First-principles data

formula; symmetry; system; experiment; theory; volume [Å³/atom]
δ′-Ti₂N; -; ε_biax = +1% in the (100) plane; unstrained Ti2N (I41/amd): volume 12.58 Å³/atom (diffraction); PET-MAD-S 1.6 (machine-learned potential); 12.7
TiWO₄; #65; uniaxial strain ε = +2.4% along [100]; -; LDA; 10.6